Computed values

According to PBEsol, orthorhombic yttrium sesquioxide (Pbcn, no. 60) has a volume per atom of 13.8 Å³ per atom. As measured, Y2O3 (Ia-3) has a volume of 14.81 Å³/atom (diffraction).

According to PBE, tetragonal CuInH2O2 (P-4m2, no. 115) has a volume per atom of 11.3 Å³ per atom.

At the PBEsol level, TaZn2 (Fd-3m) (-0.5% uniaxial strain along [111]) shows a volume per atom of 14.3 Å³ per atom.

At the PBE level, trigonal AlGa2N3 (P3m1, no. 156) (under biaxial strain of +0.5% in the (0001) plane) shows a volume per atom of 11.5 Å³ per atom.

According to LDA, rhombohedral In4C2Ge (R3m, no. 160) (under 2 GPa) has a volume per atom of 18.9 Å³ per atom.

At the PBE level, Fe4CoMnNi2 (P4/mmm) shows a volume per atom of 11.6 Å³ per atom.

At the PBE level, Cs2Sn2Br3I3 (Pmmm) shows a volume per atom of 45.7 Å³ per atom.

According to MACE-MPA-0 (machine-learned potential), LuTaO4 (P2/c) (+1.5% uniaxial strain along [100]) (remark: doubtful: this method may have relaxed the cell to another structure than the given one) has a volume per atom of 12.6 Å³ per atom. In experiments on unstrained LuTaO4 (P2/c), the volume is 11.92 Å³/atom (diffraction).

According to PBEsol, orthorhombic Ti2Ba3O7 (Fmm2, no. 42) has a volume per atom of 14.0 Å³ per atom.

At the LDA level, trigonal B6AsSb5 (P3m1, no. 156) shows a volume per atom of 16.9 Å³ per atom.

According to PET-OMAD-S (machine-learned potential), Cd2HgTe3 (C222) (+1% biaxial strain in the (001) plane) has a volume per atom of 34.6 Å³ per atom.

According to PBE, monoclinic ordered Sn0.5Si0.5O2 (P2, no. 3) has a volume per atom of 15.9 Å³ per atom.

At the SevenNet-0 (machine-learned potential) level, tetragonal AgLiO (I4/mmm, no. 139) (initial space group I4/mmm) shows a volume per atom of 13.9 Å³ per atom.

According to PBE, Ru4CoSiP2 (Pbam) has a volume per atom of 13.1 Å³ per atom.

At the PBEsol+D3 level, tetragonal SnMgO2 (P4mm, no. 99) (under 4 GPa) shows a volume per atom of 14.9 Å³ per atom.

At the PBE+D3(BJ) level, trigonal VAsBr (P3m1, no. 156) (uniaxially strained by -1% along [1-100]) shows a volume per atom of 19.3 Å³ per atom.